Computed values

formula	space group	system	expt.	functional	remark	result
tetragonal GeSbZr	P4/nmm, tetragonal	+1% uniaxial strain along [001]	-	HSE06	-	mean density of states in a window of roughly ±0.2 eV centred on EF 0.287 states/eV per atom; E_strain 1.181 meV atom⁻¹; σ_uniaxial (tensile > 0) 1.958 GPa
RuCoPbO6	P312	at 4 GPa	-	HSEsol	-	magnetic moment 0.33 μB/atom
tetragonal In5LuRu	P4/mmm, tetragonal	-	-	PBEsol	-	ΔHf -0.26 eV/atom
tetragonal Ba2H4Pt	I4/mmm, tetragonal	-	-	PBEsol	-	volume 16.6 Å3/atom
monoclinic C2Ge3Si3	Cm, monoclinic	-	-	HSE06	-	volume 15.4 Å3/atom
trigonal HfSeTe	P3m1, trigonal	+3% biaxial strain in the (0001) plane	-	r2SCAN+D3(BJ)	-	E_strain 17.25 meV atom⁻¹; mean in-plane stress (negative in compression) 3.222 GPa
rhombohedral BaO3Zr	R-3c, rhombohedral	-	BaO3Zr (Pm-3m): volume = 14.73 Å³/atom (diffraction)	MS-PBEl	-	volume 15.1 Å3/atom
L12-ordered AgCu3	-	-	-	HSEsol	-	speed of sound (longitudinal, polycrystalline) 4.517 km/s; polycrystalline shear wave velocity 2.211 km/s; θD^el 315.1 K
rhombohedral Ir2Nb3Zr3	R32, rhombohedral	-	-	LDA	doubtful: it includes the strain energy of another functional's geometry	ΔHf -0.42 eV/atom
PtS2Cl2	C2/m	+1.6% uniaxial strain along [010]	-	vdW-DF-cx	-	volume 20.6 Å3/atom
tetragonal CaMo2O4	I41/amd, tetragonal	+3.6% uniaxial strain along [100], other dimensions held	-	LAK	-	computed bandgap energy 1.35 eV
ScZn2SbO6	R3	-	-	PBEsol	-	direction-averaged optical dielectric constant 4.706; orientationally averaged refractive index in the long-wavelength limit 2.169; ne − no -0.035